DFT results

Task: estimate the PET-OMAD-S (machine-learned potential) result for MgAl2 [Fd-3m].
Answer: longitudinal sound speed in the polycrystalline material 6.021 km s⁻¹, transverse wave speed c_T in a polycrystalline solid 2.581 km s⁻¹ and elastic-constant Debye temperature T_D 328.0 K

Q: What does HSE06@PBE give for CdPbTe₂ [I4/mcm] (at 1.5 GPa)?
A: The calculated bandgap is 0.66 eV.

Q: What does DFT-r2SCAN give for cubic GeS [Fm3̄m]?
A: The longitudinal sound speed in the polycrystalline material is 5.563 km s⁻¹, the transverse wave speed c_T in a polycrystalline solid is 3.420 km s⁻¹ and the elastic-constant Debye temperature T_D is 416.7 K.

Task: estimate the DFT-r2SCAN result for ordered Ga₀.₂Al₀.₈As [Cm].
Answer: smallest first-neighbour distance of arsenic 2.455 angstrom and maximum first-shell bond length around arsenic 2.461 angstrom

Task: estimate the revTPSS result for Sn2BiNbO6 [Pmm2] (remark: doubtful: it includes the strain energy of another functional's geometry).
Answer: formation energy from the elements -1.57 eV per atom

Q: What does PET-OMat-S (machine-learned potential) give for HgAgO [P4/mmm] (at 2.5 GPa)?
A: The volume per atom is 18.0 Å³/atom.

Q: What does SCAN give for Tl₂SiF₆ [Fm3̄m]?
A: The calculated E_g (direct) is 5.270 eV.

Task: estimate the DFT-r2SCAN result for WC-type NbN (at 12 GPa) (remark: without LO-TO splitting).
Answer: maximum zone-center phonon frequency (no LO-TO splitting) 575 cm^-1

Task: estimate the PW91 result for Al₂NiRu [P4/mmm] (uniaxial [001] strain of +1.6%).
Answer: volume per atom 13.0 Å³/atom

Task: estimate the MACE-MPA-0 (machine-learned potential) result for SnNbBa₂O₆ [Pmm2] (remark: doubtful).
Answer: modulus of rigidity (Hill average) 74.43 GPa, Young's modulus (Voigt–Reuss–Hill average) 181.6 GPa, ν_VRH 0.220, longitudinal sound speed in the polycrystalline material 5.628 km s⁻¹, transverse wave speed c_T in a polycrystalline solid 3.373 km s⁻¹ and elastic-constant Debye temperature T_D 452.7 K

Task: estimate the MEAM (force field) result for B1 AlN (uniaxial [111] strain of -1%).
Answer: frequency of the lowest Γ-point optical mode (negative values denote imaginary frequencies) 456.8 cm^-1

Q: What does DFT-PBE give for AlInO₃ [R3m] (-0.75% (101̄0) biaxial strain)?
A: The volume per atom is 11.2 Å³/atom.

Task: estimate the DFT-PBE result for CoSO4 [Cmcm] (at 1.5 GPa).
Answer: highest spin moment of any atom 2.488 μB
When CoSO4 (α, Cmcm) at ambient pressure is measured, the ordered moment is 3.3 μB (for Co, 4.2 K).

Task: estimate the DFT-PBEsol result for Ni₃Pd [Fm3̄m] (at 12 GPa).
Answer: volume per atom 11.1 Å³/atom

Task: estimate the DFT-PBEsol result for trigonal Te [P3₁21] (+2.4% [11̄00] uniaxial strain, lateral dimensions fixed).
Answer: frequency of the lowest Γ-point optical mode (negative values denote imaginary frequencies) 79.49 cm^-1

Q: What does PBE+D3(BJ) give for SnZnAs₂ [R3m]?
A: The volume per atom is 25.1 Å³/atom.
Experiment gives SnZnAs2 (I-42d) a volume of 25.04 Å³/atom (diffraction).

Q: What does DFT-r2SCAN give for SnTaSr₂O₆ [P4/mmm] (remark: doubtful: it includes the strain energy of another functional's geometry)?
A: The formation energy from the elements is -2.81 eV per atom.

Task: estimate the DFT-PBE result for Ti4AlN3 [P63/mmc] (+2.4% uniaxial strain along [11-20], other dimensions held).
Answer: mean distance to the closest neighbouring atom 2.189 angstrom, smallest first-neighbour distance of aluminum 2.858 angstrom and maximum first-shell bond length around aluminum 3.067 angstrom

Task: estimate the DFT-r2SCAN result for Ag₆AuPd [P4/mmm] (-0.8% (001) biaxial strain).
Answer: calculated bandgap 0.00 eV

Task: estimate the GW (G₀W₀@PBEsol) result for tetragonal perovskite TiPbO₃.
Answer: calculated bandgap 3.87 eV

Q: What does HSE06@PBE give for ordered Ge₁.₅Si₁.₅N₄ [R3̄m]?
A: The calculated bandgap is 2.81 eV.

Task: estimate the MACE-MPA-0 (machine-learned potential) result for CsCl-type MgRh.
Answer: volume per atom 15.4 Å³/atom
In experiments on MgRh (Pm-3m), the volume is 14.88 Å³/atom (diffraction).

Q: What does DFT-PBEsol give for GeNiSi [F4̄3m] (+2% (001) biaxial strain)?
A: The density of electronic states g(E) within roughly 0.2 eV on either side of the Fermi level is 0.334 states/eV per atom, the average electron speed at the Fermi level is 7.487 10⁵ m/s, the elastic strain energy is 5.398 meV atom⁻¹ and the average in-plane stress (tensile positive) is 2.996 GPa.

Q: What does r2SCAN+D3(BJ) give for MoO₂ [Fd3̄m]?
A: The volume per atom is 11.3 Å³/atom.
Experiment gives MoO2 (P21/c) a volume of 10.83 Å³/atom (diffraction).

Task: estimate the SevenNet-0 (machine-learned potential) result for YNi4Al [P-6m2] (+2% biaxial strain in the (10-10) plane, other dimensions held).
Answer: elastic strain energy 10.88 meV atom⁻¹ and average in-plane stress (tensile positive) 5.870 GPa

Task: estimate the SevenNet-l3i5 (machine-learned potential) result for TiSnPb₂O₆ [P4mm] (remark: doubtful: the cell is unstable against strain in DFT).
Answer: C44 42.37 GPa, ν_VRH 0.291, longitudinal sound speed in the polycrystalline material 4.440 km s⁻¹, transverse wave speed c_T in a polycrystalline solid 2.410 km s⁻¹ and elastic-constant Debye temperature T_D 333.8 K

Q: What does PET-OMat-S (machine-learned potential) give for Cr4ZrMo3N8 [Cm]?
A: The incompressibility is 274 GPa.

Task: estimate the DFT-PBE result for V₂NbHfO₈ [P2] (↑↓↑↓ spin stacking of (001) planes).
Answer: net spin moment 0.03 μB/atom

Q: What does DFT-PBE give for epsilon-Ni₃N (+1% (0001) biaxial strain)?
A: The cell length a is 4.655 angstrom, the cell length c is 4.257 angstrom, the crystallographic density D_x is 7.904 g/cm³, the mean distance to the closest neighbouring atom is 1.886 angstrom, the smallest first-neighbour distance of nitrogen is 1.886 angstrom and the maximum first-shell bond length around nitrogen is 1.886 angstrom.
Measurements on unstrained Ni3N (P6322) find a = 4.622, c = 4.306 Å. Measurements on unstrained Ni3N (hexagonal, P6322) find a density of 7.66 g/cm³.

Task: estimate the DFT-PBEsol result for SnInMg₆ [P4/mmm].
Answer: density of electronic states g(E) within roughly 0.2 eV on either side of the Fermi level 0.418 states/eV per atom

Task: estimate the revTPSS result for fluorite-type BaF₂ (-3% (110) biaxial strain).
Answer: volume per atom 19.5 Å³/atom
Experiment gives unstrained BaF2 (Fm-3m) a volume of 19.86 Å³/atom (diffraction).

Task: estimate the DFT-PBEsol result for PtCu3Al6 [Pm] (-2% uniaxial strain along [001]).
Answer: density of electronic states g(E) within roughly 0.2 eV on either side of the Fermi level 0.259 states/eV per atom, elastic strain energy 3.157 meV atom⁻¹ and uniaxial stress (tension positive) -3.438 GPa